Experiment gives TeO2 (P41212) a = 4.81, c = 7.613 Å (paratellurite, tetragonal). With MS2, we obtain for alpha-tellurium dioxide [P4_12_12] a lattice constant a of 4.839 Å and a lattice constant c of 7.620 Å. Measurements on BiMn2O5 (Pbam) find a = 7.54, b = 8.534, c = 5.766 Å (diffraction, on the paper's own axes). With revTPSS, we obtain for mullite-type BiMn2O5 a lattice constant a of 7.481 Å, a lattice constant b of 8.596 Å and a lattice constant c of 5.731 Å. When SbSBr (Pnma) is measured, a = 8.178, b = 3.934, c = 9.7 Å (diffraction, on the paper's own axes). Calculations on SbSBr [Pnma] with SCAN yield a lattice constant a of 8.431 Å, a lattice constant b of 3.961 Å and a lattice constant c of 10.008 Å. In experiments on LiEuPSe4 (Ama2), a = 10.559, b = 10.415, c = 6.492 Å (crystal structure refinement, on the paper's own axes). With PBE0, we obtain for LiEuPSe4 [Ama2] a lattice constant a of 9.825 Å, a lattice constant b of 9.967 Å and a lattice constant c of 7.589 Å.